Simulation summary

monoclinic BrCdInS2 (C2/m, monoclinic), on the lattice of CdBiS2Br by HSE06@PBE → calculated band gap 1.59 eV
monoclinic Mo2Si10W3 (C2/m, monoclinic), +1% uniaxial strain along [001] by PBEsol → density of states within about 0.4 eV of the Fermi level 0.125 states/eV per atom, energy relative to the unstrained cell 1.645 meV/atom, uniaxial stress, positive in tension 4.128 GPa
L12 Fe3Ga by LDA → density of states within about 0.2 eV of the Fermi level 0.757 states/eV per atom, spin polarisation near the Fermi level 6.74 %, largest spin moment on one atom 2.128 μB [experiment: Fe3Ga (Fm-3m): ordered moment 1.5 μB (for Fe, 298 K, site A)]
orthorhombic CdO4SnZn (Pmc21, orthorhombic) by CHGNet 0.3.0 (machine-learned potential) → volume 13.0 Å³ per atom
cubic perovskite SrNbO3 (Pm-3m), -0.5% uniaxial strain along [110] by r²SCAN → density of states within about 0.2 eV of the Fermi level 0.247 states/eV per atom
cubic Ag2CdMg (Fm-3m, cubic) by vdW-DF-cx → volume 18.0 Å³ per atom [experiment: volume 18.29 Å³/atom (diffraction)]
orthorhombic GePd4Pt2Si2 (Amm2, orthorhombic), -1.6% uniaxial strain along [001] by r²SCAN → density of states within about 0.2 eV of the Fermi level 0.216 states/eV per atom
alpha-quartz SiO2 (P3221), at 3 GPa by r²SCAN (remark: without LO-TO splitting) → top optical phonon 1157 cm⁻¹ [experiment: SiO2 (P3221) at ambient pressure: highest zone-centre phonon 1157 cm⁻¹ (1.5 K, infrared reflectivity fit)]
MgBi (P-6m2), +2% biaxial strain in the (0001) plane by r²SCAN (remark: doubtful: it relaxed to a cell whose proportions differ from the given one's by over 8%) → lowest optical phonon at the zone centre (negative if imaginary) 144.5 cm⁻¹
trigonal S3SeSn2 (P3m1, trigonal) by optB88-vdW → energy of formation -0.42 eV per atom
HfZrS4 (I-4m2) by PBE (remark: doubtful) → mean electronic relative permittivity 9.942, long-wavelength refractive index (mean over directions) 3.153
tetragonal CdO6Ta2 (P42/mnm, tetragonal) by SevenNet-l3i5 (machine-learned potential) (remark: without LO-TO splitting) → top optical phonon 844 cm⁻¹